DFT results

Within HSE06, Sc3AlN4 (Pm-3m) (at 4 GPa) is found to have a lattice constant a of 4.385 Å, a density of 4.290 g/cc, a mean nearest-neighbour distance of 2.193 Å, a shortest N nearest-neighbour distance of 2.193 Å, a first-shell N bond distance (max.) of 2.193 Å and a relative change in volume ΔV/V<sub>0</sub> of -1.710 %.
Within r2SCAN, CsK<sub>2</sub>Rb<sub>2</sub>F<sub>5</sub> (C2/m) (under uniaxial strain of -2% in the [001] direction) is found to have a lattice constant a of 13.19 Å, a cell parameter along the b axis of 3.962 Å, a unit-cell edge length c of 9.484 Å, a density of 3.647 g/cc, a mean nearest-neighbour distance of 2.715 Å and a shortest K nearest-neighbour distance of 2.649 Å.
MnRe3Ga4Si4 (I4mm) (+1.5% uniaxial strain along [110]) was studied in r2SCAN, where its lattice constant a equals 4.494 Å, its unit-cell edge length c equals 15.93 Å, its density equals 10.38 g/cc, its mean nearest-neighbour distance equals 2.531 Å, its shortest Ga nearest-neighbour distance equals 2.571 Å and its first-shell Ga bond distance (max.) equals 3.207 Å.
Experimentally, NaMoTl2F6 (Fm-3m) has a = 8.65 Å (elpasolite, powder diffraction) and a density of 6.45 g/cm³ (elpasolite, powder). NaMoTl2F6 (Fm-3m) was studied in HSE06, where its lattice constant a equals 8.711 Å, its density equals 6.447 g/cc and its mean nearest-neighbour distance equals 2.284 Å.
Within r2SCAN, Y<sub>2</sub>In<sub>2</sub>S (R-3m) (-1% biaxial strain parallel to (0001)) is found to have a lattice constant a of 3.703 Å, a unit-cell edge length c of 33.09 Å, a density of 5.572 g/cc, a mean nearest-neighbour distance of 2.750 Å, a shortest Y nearest-neighbour distance of 2.705 Å and a first-shell Y bond distance (max.) of 2.705 Å.
Zn6S5O (Pm) was studied in r2SCAN, where its lattice constant a equals 6.426 Å, its cell parameter along the b axis equals 3.723 Å, its unit-cell edge length c equals 9.340 Å, its density equals 4.340 g/cc, its mean nearest-neighbour distance equals 2.210 Å and its β (conventional cell) equals 103.2 degrees.
In experiments on InVO4 (Cmcm), a = 5.765, b = 8.542, c = 6.592 Å (on the paper's own axes). In experiments on unstrained InVO4 (phase not stated), the density is 4.61 g/cm³ (crystalline phase). Within r2SCAN, InVO4 (Cmcm) (-0.75% biaxial strain in the (100) plane) is found to have a lattice constant a of 5.774 Å, a cell parameter along the b axis of 8.459 Å, a unit-cell edge length c of 6.595 Å, a density of 4.737 g/cc, a mean nearest-neighbour distance of 1.776 Å and a shortest O nearest-neighbour distance of 1.658 Å.
As measured, SnS2 (P-3m1) has a = 3.62, c = 5.85 Å (CdI2 type) and a density of 4.5 g/cm³ (288 to 298 K). Within r2SCAN+D3(BJ), 2H-SnS<sub>2</sub> (P-3m1) is found to have a lattice constant a of 3.658 Å, a unit-cell edge length c of 5.944 Å, a density of 4.407 g/cc, a mean nearest-neighbour distance of 2.569 Å, a shortest Sn nearest-neighbour distance of 2.569 Å and a first-shell Sn bond distance (max.) of 2.569 Å.
When NiSe2 (Pnnm) is measured, a = 4.89, b = 5.96, c = 3.67 Å (X-ray powder diffraction, on the paper's own axes) and the density is 6.72 g/cm³ (kullerudite, calculated from cell, X-ray). marcasite-type NiSe<sub>2</sub> (Pnnm) was studied in r2SCAN, where its lattice constant a equals 4.891 Å, its cell parameter along the b axis equals 6.002 Å, its unit-cell edge length c equals 3.651 Å, its density equals 6.712 g/cc and its mean nearest-neighbour distance equals 2.439 Å.
Within r2SCAN, Te₂SeSO₈ (Cm) (+3% biaxial strain in the (010) plane) is found to have a lattice constant a of 13.45 Å, a cell parameter along the b axis of 6.649 Å, a density of 4.202 g/cc, a mean nearest-neighbour distance of 1.715 Å, a shortest Se nearest-neighbour distance of 1.697 Å and a first-shell Se bond distance (max.) of 1.720 Å.
Experimentally, unstrained LuPO4 (I41/amd) has a density of 6.5 g/cm³ (single crystal, Ce-activated). Experimentally, unstrained LuPO4 (zircon, I41/amd) has a = 6.79, c = 5.956 Å (298 K, powder XRD Rietveld). Within r2SCAN, xenotime-type LuPO<sub>4</sub> (under uniaxial strain of -1.5% in the [001] direction) is found to have a lattice constant a of 6.829 Å, a unit-cell edge length c of 5.865 Å, a density of 6.555 g/cc, a mean nearest-neighbour distance of 1.659 Å, a shortest Lu nearest-neighbour distance of 2.268 Å and a first-shell Lu bond distance (max.) of 2.315 Å.
Sn<sub>2</sub>Sb<sub>2</sub>Te<sub>5</sub> (P-3m1) was studied in r2SCAN+rVV10, where its lattice constant a equals 4.366 Å, its unit-cell edge length c equals 17.64 Å, its density equals 6.383 g/cc and its mean nearest-neighbour distance equals 3.076 Å.
Within r2SCAN, Li2BiSbS4 (P2/m) is found to have a lattice constant a of 6.695 Å, a cell parameter along the b axis of 3.923 Å, a unit-cell edge length c of 6.794 Å, a density of 4.676 g/cc, a mean nearest-neighbour distance of 2.730 Å and a β (conventional cell) of 109.8 degrees.
Within HSE06, Sr<sub>4</sub>BiTe<sub>2</sub>Br (I4/mmm) is found to have a lattice constant a of 6.666 Å, a unit-cell edge length c of 13.51 Å, a density of 4.950 g/cc and a mean nearest-neighbour distance of 3.306 Å.
In experiments on MgGeP2 (sphalerite, F-43m), the density is 2.92 g/cm³ (298 K, X-ray). Within r2SCAN, MgGeP<sub>2</sub> (I-42d) is found to have a lattice constant a of 5.757 Å, a unit-cell edge length c of 10.62 Å, a density of 3.000 g/cc and a mean nearest-neighbour distance of 2.382 Å.
As measured, BaPbO3 (perovskite type) has a density of 8.352 g/cm³ (X-ray cell volume). tetragonal BaPbO3 (I4/mcm) was studied in r2SCAN, where its lattice constant a equals 6.017 Å, its unit-cell edge length c equals 8.708 Å, its density equals 8.271 g/cc, its mean nearest-neighbour distance equals 2.290 Å, its shortest Ba nearest-neighbour distance equals 2.774 Å and its first-shell Ba bond distance (max.) equals 3.008 Å.
Within r2SCAN, Mg<sub>3</sub>ZnSe<sub>4</sub> (I-42m) is found to have a lattice constant a of 5.881 Å, a unit-cell edge length c of 11.74 Å, a density of 3.714 g/cc and a mean nearest-neighbour distance of 2.509 Å.
NbMo2Se2Te4 (P3m1) was studied in r2SCAN+rVV10, where its lattice constant a equals 3.513 Å, its unit-cell edge length c equals 21.20 Å, its density equals 6.986 g/cc, its mean nearest-neighbour distance equals 2.681 Å, its shortest Mo nearest-neighbour distance equals 2.714 Å and its first-shell Mo bond distance (max.) equals 2.718 Å.
Within r2SCAN, ZrTi3Si4 (Cm) is found to have a lattice constant a of 7.182 Å, a cell parameter along the b axis of 7.280 Å, a unit-cell edge length c of 5.088 Å, a density of 4.633 g/cc, a mean nearest-neighbour distance of 2.492 Å and a β (conventional cell) of 110.7 degrees.
Within r2SCAN, CdZn<sub>3</sub>S<sub>4</sub> (Amm2) is found to have a lattice constant a of 3.884 Å, a cell parameter along the b axis of 7.803 Å, a unit-cell edge length c of 11.06 Å, a density of 4.328 g/cc, a mean nearest-neighbour distance of 2.358 Å and a shortest Cd nearest-neighbour distance of 2.486 Å.
TiP<sub>2</sub>O<sub>6</sub>F<sub>2</sub> (P-3m1) was studied in HSE06+D3, where its lattice constant a equals 5.217 Å, its density equals 2.857 g/cc, its mean nearest-neighbour distance equals 1.546 Å and its average distance d<sub>avg</sub> from P to the 4 nearest atoms equals 1.510 Å.
Within PBEsol, SrTeF<sub>6</sub> (C2/m) is found to have a lattice constant a of 10.96 Å, a cell parameter along the b axis of 6.339 Å, a unit-cell edge length c of 6.325 Å, a density of 3.048 g/cc, a mean nearest-neighbour distance of 2.120 Å and a β (conventional cell) of 125.3 degrees.
La<sub>2</sub>PAs (R-3m) was studied in PBEsol, where its lattice constant a equals 4.272 Å, its unit-cell edge length c equals 20.94 Å, its density equals 5.775 g/cc and its mean nearest-neighbour distance equals 3.010 Å.
Within r2SCAN, Y<sub>6</sub>SnGeC<sub>2</sub> (Fm-3m) is found to have a lattice constant a of 9.700 Å, a density of 5.449 g/cc and a mean nearest-neighbour distance of 2.626 Å.